Calculated properties

compound, symmetry, case, theory, result, experiment
Po₃Bi₂, -, "two-dimensional structure, two layers, turned 180°, Po over a deeper Po", TM, ionization potential 4.6 eV, -
lutetium copper silicide LuCuSi, #194, -, r2SCAN, volume 17 Å³ per atom, volume 17.33 Å³/atom (diffraction)